{"formula": "Ge2 O8 Ti1 Zr1", "sg": "P2", "case": "Al_{Ge} defect (site 1 of 2), substitution level 1/4", "xc": "Hartree-Fock", "remark": "doubtful", "calculated widest gap near the Fermi level [eV]": 6.747, "calculated gap between filled and empty levels [eV]": 6.747}
{"formula": "beta-TeI", "case": "V_{Te}× defect (3-fold site), 24-atom supercell", "experiment": "undoped TeI (β, C2/m): band gap 0.78 eV (single crystal, thermal gap from conductivity, electrical conductivity vs temperature)", "xc": "rVV10", "calculated widest gap near the Fermi level [eV]": 0.332, "calculated gap between filled and empty levels [eV]": 0.332}
{"formula": "Ir1 Si1 Te1(100) surface", "sg": "P21/c", "case": "11.5 Å thick film", "xc": "revTPSS", "remark": "doubtful: it includes the strain energy of another functional's geometry", "surface energy [J/m²]": 0.91}
{"formula": "spinel GeCu2O4", "sg": "I41/amd", "case": "Ga substituting for Ge, 1 in 4", "xc": "r²SCAN", "substitution energy [eV]": 0.61}
{"formula": "Ga1 Mg1 Pt2", "sg": "P63/mmc", "xc": "HSE", "calculated band gap [eV]": 0.00}
{"formula": "Bi3 Ca1 Mg3", "sg": "R-3", "case": "O_{i}× defect, 28-atom supercell", "xc": "r²SCAN", "density of states within about 0.4 eV of the Fermi level [states/eV per atom]": 0.293}
{"formula": "Pd1 Se6 W1 Zr1", "case": "Cl_{Se} defect (site 4 of 6) in a sheet, substitution level 1/18", "xc": "r2SCAN+SOC", "remark": "doubtful", "work function [eV]": 5.47}
{"formula": "AsO2", "sg": "Pnma", "xc": "TASK", "calculated band gap [eV]": 5.26}
{"formula": "vacancy-ordered double perovskite Rb2TiCl6", "xc": "GGA-PBEsol", "shear modulus (Hill average) [GPa]": 7.58, "Young's modulus (Hill average) [GPa]": 19.35, "elastic constant C11 [GPa]": 21.57, "elastic constant C12 [GPa]": 10.83, "elastic constant C44 [GPa]": 9.55, "Poisson's ratio (Hill average)": 0.276}
{"formula": "Al1 As1 In5 N5", "sg": "P3m1", "case": "Ge_{Al} defect, substitution level 1/4", "xc": "GGA-PBEsol", "substitution energy [eV]": 2.86}
{"formula": "Ba1 Ir2 Sn2", "case": "slab model of the (010) surface, ~12 Å thick, indexed on the ordered crystal's axes", "xc": "HSE", "work function [eV]": 3.77}
{"formula": "Au4 In3 Pd2", "case": "slab model of the (001) surface, ca. 8 Å thick, in the ordered crystal's own setting, outermost In sites occupied by Sn", "xc": "sX-LDA", "calculated band gap [eV]": 0.00}
{"formula": "PdSeO3", "sg": "C2/m", "experiment": "PdSeO3 (P21/m): optical gap 2.71 eV (nanostructure, 2 layers, UV-vis absorption)", "xc": "DD-RSH-CAM", "calculated band gap [eV]": 3.88}
{"formula": "kieserite-type H2MnSeO5", "case": "Fe_{Mn} defect, substitution level 1/4", "xc": "GGA-PBEsol", "remark": "not the ground state", "net spin moment of the cell [μB]": 19, "largest spin moment on one atom [μB]": 4.201}
{"formula": "Cu2 S5 Sb2", "sg": "C2/m", "xc": "optB88-vdW", "density of states within about 0.2 eV of the Fermi level [states/eV per atom]": 0.562}
{"formula": "HfTaB4", "sg": "P6/mmm", "case": "neutral Ta-on-Hf antisite, 54-atom cell", "xc": "r²SCAN", "density of states within about 0.4 eV of the Fermi level [states/eV per atom]": 0.236}
{"formula": "6H-ZnS", "case": "Rh_{Zn} defect (site 2 of 3), substitution level 1/18", "experiment": "undoped ZnS (6H, P63mc): band gap 3.84 eV", "xc": "DSH", "calculated widest gap near the Fermi level [eV]": 2.679, "calculated gap between filled and empty levels [eV]": 2.679, "net spin moment of the cell [μB]": 3, "largest spin moment on one atom [μB]": 2.053}
{"formula": "As1 Nb1 P2 Ta2", "sg": "Amm2", "xc": "vdW-DF3-opt1", "density of states within about 0.2 eV of the Fermi level [states/eV per atom]": 0.182}
{"formula": "La2NiS", "sg": "Cmcm", "xc": "GGA-PBEsol", "volume [Å³ per atom]": 23.8}
{"formula": "Al2 Co1 Mn1 Rh2 Ti2", "sg": "P-4m2", "case": "Ni_{Co} defect, substitution level 1/4", "xc": "HSE", "substitution energy [eV]": -0.18}
{"formula": "As1 Mo2 P3(010) surface", "sg": "Cm", "case": "7.9 Å thick film", "xc": "HSE", "calculated band gap [eV]": 0.00}
{"formula": "Cl1 I1 Nb2 Se8", "sg": "P1", "xc": "rev-vdW-DF2", "volume [Å³ per atom]": 25.4}
{"formula": "B1 In1 Sb2(11-20) surface", "sg": "P3m1", "case": "6.1 Å thick film", "xc": "GGA-PBEsol", "calculated band gap [eV]": 0.00}
{"formula": "Al1 Co1 Ge1(100) surface", "sg": "P4/nmm", "case": "11.7 Å thick film", "xc": "r²SCAN", "net magnetic moment [μB per atom]": 0.08}